GGA-PBE run on F1 H1 Zn1 (F-43m) finished: volume = 10.2 A^3/atom
PET-OMat-S (machine-learned potential) run on Al4 Co6 Ta1 Ti1 (Pmm2), -1.5% biaxial strain parallel to (001), zero out-of-plane strain finished: strain energy = 6.535 meV per atom, direction-averaged in-plane stress σ_ip (positive for tension) = -5.793 GPa
HSE06@PBE run on GaAlO3 (R3c) finished: theoretical direct band gap = 5.383 eV; vs measured: GaAlO3 (alloy, R-3c): band gap 6.45 eV (film, XPS energy-loss onset)
rigid-ion Morse (force field) run on SnSi3O8 (Immm) finished: volume = 9.3 A^3/atom
GGA-PBE run on Al2 La1 O6 Y1 (R32), external pressure of 8 GPa finished: a = 5.295 angstrom, c-axis lattice parameter = 12.82 angstrom, calculated density = 6.048 g/cm^3, mean nearest-neighbour (NN) spacing = 1.978 angstrom, average Al-site bond length (6 nearest neighbors) = 1.891 angstrom
PBE0@PBE run on CdZnSe2 (P3m1), at 4 GPa finished: theoretical energy gap = 2.52 eV; vs measured: CdZnSe2 (alloy, F-43m) at ambient pressure: band gap 2.1 eV (experimental value quoted from Adachi's 2009 compilation)
r²SCAN run on Ba1 O6 Pt2 Sr1 (P-6m2), external pressure of 7.5 GPa finished: volume change = -6.989 %
GW (G0W0 from LDA) run on cubic perovskite calcium hafnate (Pm-3m), external pressure of 6 GPa finished: theoretical direct band gap = 6.135 eV
r²SCAN run on ordered Hf0.25Zr0.75N (C2/m) finished: a = 10.72 angstrom, b-axis lattice constant = 3.225 angstrom, c-axis lattice parameter = 5.605 angstrom, calculated density = 8.844 g/cm^3, mean nearest-neighbour (NN) spacing = 2.255 angstrom, β angle of the conventional unit cell = 100.0 deg
GGA-PBE run on InGaAlP3 (P3m1) finished: volume = 22.6 A^3/atom
GGA-PBE run on α-manganese telluride (P63/mmc) (remark: not the ground state) finished: volume = 22.8 A^3/atom; vs measured: volume 26.62 Å³/atom (diffraction)
r²SCAN run on Ca1 Cs1 Hf1 Nb1 O6 (F-43m) finished: theoretical direct band gap = 2.943 eV
GGA-PBE run on C11b niobium disilicide (I4/mmm), (001) in-plane biaxial strain of -0.5% finished: frequency of the lowest Γ-point optical mode (negative values denote imaginary frequencies) = 267.8 cm⁻¹
rev-vdW-DF2 run on CdCl2-type nickel iodide (remark: not the ground state) finished: total magnetic moment per atom = 0.66 μB/atom
GGA-PBE run on Ge4 Nd1 Ni1 (Cmmm) finished: volume = 19.6 A^3/atom
TPSS run on Ge1 Pd2 (P63/mmc), cell parameters taken from Ni2Ge finished: density of states within about 0.2 eV of the Fermi energy = 0.351 states/eV per atom